Simulation summary

Task: estimate the optB88-vdW result for L12 ZrPt3 (Pm-3m) (remark: without LO-TO splitting).
Answer: top optical phonon 169 cm⁻¹

Task: estimate the DFT-PBEsol result for AgPdZrMg (F-43m, cubic) (remark: without LO-TO splitting).
Answer: top optical phonon 251 cm⁻¹

Q: What does DFT-PBEsol give for HfZr2Ru3 (P4/mmm) (-4.5% uniaxial strain along [001], other dimensions held) (remark: without LO-TO splitting)?
A: The top optical phonon is 284 cm⁻¹.

Q: What does rVV10 give for KCaSb (P4/nmm) (remark: without LO-TO splitting)?
A: The top optical phonon is 199 cm⁻¹.

Task: estimate the DFT (LDA) result for Te2Se (P63mc, hexagonal) (under uniaxial strain of +2% in the [1-100] direction) (remark: without LO-TO splitting).
Answer: top optical phonon 192 cm⁻¹

Task: estimate the PBE0 result for Ca3SnF2 (Cmcm) (remark: without LO-TO splitting).
Answer: top optical phonon 401 cm⁻¹

Q: What does PET-MAD-S 1.6 (machine-learned potential) give for cesium dichlorobromide (CsBrCl2) (P63/mmc, hexagonal) (remark: doubtful: it relaxed to a cell whose proportions differ from the given one's by over 8%; without LO-TO splitting)?
A: The top optical phonon is 277 cm⁻¹.

Q: What does DFT-PBEsol give for Al2CuTi (P4/mmm, tetragonal) (in the unit cell of ScCuAl2) (remark: without LO-TO splitting)?
A: The top optical phonon is 323 cm⁻¹.

Q: What does DFT-PBEsol give for Sn2Pb3CdS6 (Pm, monoclinic) (at p = 3 GPa) (remark: without LO-TO splitting)?
A: The top optical phonon is 257 cm⁻¹.

Q: What does DFT-PBEsol give for alpha-copper indium diselenide (at p = 4 GPa) (remark: without LO-TO splitting)?
A: The top optical phonon is 235 cm⁻¹.
Measurements on CuInSe2 (I-42d) at ambient pressure find a highest zone-centre phonon of 212 cm⁻¹ (unpolarised far-infrared reflectivity).

Task: estimate the MACE-MPA-0 (machine-learned potential) result for Sn2PtCdO6 (Cmmm, orthorhombic) (under uniaxial strain of +0.75% in the [001] direction) (remark: without LO-TO splitting).
Answer: top optical phonon 627 cm⁻¹

Task: estimate the PET-OMat-S (machine-learned potential) result for W2SiGe (Cmmm) (remark: without LO-TO splitting).
Answer: top optical phonon 369 cm⁻¹

Q: What does DFT-r2SCAN give for Ga3Rh6Zr2Hf (Immm, orthorhombic) (at p = 7.5 GPa) (remark: without LO-TO splitting)?
A: The top optical phonon is 240 cm⁻¹.

Task: estimate the SevenNet-l3i5 (machine-learned potential) result for FeIrSrB2 (I-4m2, tetragonal) (remark: without LO-TO splitting).
Answer: top optical phonon 587 cm⁻¹

Q: What does PET-OMat-S (machine-learned potential) give for Zn2Ca3Eu (P4mm, tetragonal) (remark: without LO-TO splitting)?
A: The top optical phonon is 160 cm⁻¹.

Q: What does PET-OMAD-S (machine-learned potential) give for AlNbTaTi (F-43m, cubic) (remark: without LO-TO splitting)?
A: The top optical phonon is 310 cm⁻¹.

Task: estimate the DFT-r2SCAN result for CoMg (P4/mmm, tetragonal) (remark: without LO-TO splitting).
Answer: top optical phonon 311 cm⁻¹

Q: What does DFT (LDA) give for Sn3MgO4 (Amm2) (+4.5% shear strain between [010] and [100]) (remark: without LO-TO splitting)?
A: The top optical phonon is 582 cm⁻¹.

Q: What does PET-OMAD-S (machine-learned potential) give for Pt6MoMg (P4/mmm, tetragonal) (remark: without LO-TO splitting)?
A: The top optical phonon is 280 cm⁻¹.

Task: estimate the DFT-PBEsol result for ZnIrHfMg (F-43m, cubic) (in the unit cell of MgTiIrZn) (remark: without LO-TO splitting).
Answer: top optical phonon 326 cm⁻¹

Q: What does DFT-HSE06 give for Zr6HfAl (P-6m2) (on the lattice of Ti6HfAl) (remark: without LO-TO splitting)?
A: The top optical phonon is 350 cm⁻¹.

Q: What does DFT-PBEsol give for Rb2TeO2F4 (I4/m, tetragonal) (remark: without LO-TO splitting)?
A: The top optical phonon is 804 cm⁻¹.

Q: What does MACE-MPA-0 (machine-learned potential) give for In5GaP4Sb2 (C222) (+1% uniaxial strain along [010]) (remark: without LO-TO splitting)?
A: The top optical phonon is 305 cm⁻¹.

Task: estimate the rVV10 result for magnesium metastannate (MgSnO3) (P21/m, monoclinic) ((001) biaxial strain, ε = -3%) (remark: without LO-TO splitting).
Answer: top optical phonon 734 cm⁻¹

Q: What does DFT-PBEsol give for PbAgBr3 (Pm, monoclinic) (remark: without LO-TO splitting)?
A: The top optical phonon is 158 cm⁻¹.

Q: What does MACE-MPA-0 (machine-learned potential) give for HgPb2CdS3Se (Pm, monoclinic) (remark: without LO-TO splitting)?
A: The top optical phonon is 261 cm⁻¹.

Q: What does DFT-PBEsol give for AlZn2MgCa (I-4m2, tetragonal) ((001) biaxial strain, ε = -1.5%) (remark: without LO-TO splitting)?
A: The top optical phonon is 285 cm⁻¹.

Task: estimate the DFT-r2SCAN result for CuAlTe2 (R3m) (+1.5% uniaxial strain along [1-100]) (remark: without LO-TO splitting).
Answer: top optical phonon 371 cm⁻¹

Task: estimate the MACE-MPA-0 (machine-learned potential) result for hexagonal tungsten carbide (+2.25% shear, axes [0001] and [11-20]) (remark: without LO-TO splitting).
Answer: top optical phonon 620 cm⁻¹

Q: What does DFT-r2SCAN give for cupric oxide (CuO) (F-43m, cubic) (remark: without LO-TO splitting)?
A: The top optical phonon is 319 cm⁻¹.
In the lab, CuO (monoclinic (tenorite), C2/c) shows a highest zone-centre phonon of 625 cm⁻¹ (powder, 300 K, Raman spectroscopy).

Task: estimate the DFT-r2SCAN result for NiLa2P2 (I4/mmm, tetragonal) ((100) biaxial strain, ε = +1.5%) (remark: without LO-TO splitting).
Answer: top optical phonon 396 cm⁻¹

Task: estimate the rVV10 result for MoNbSe3Te (P3m1, trigonal) ((0001) biaxial strain, ε = -1%) (remark: without LO-TO splitting).
Answer: top optical phonon 291 cm⁻¹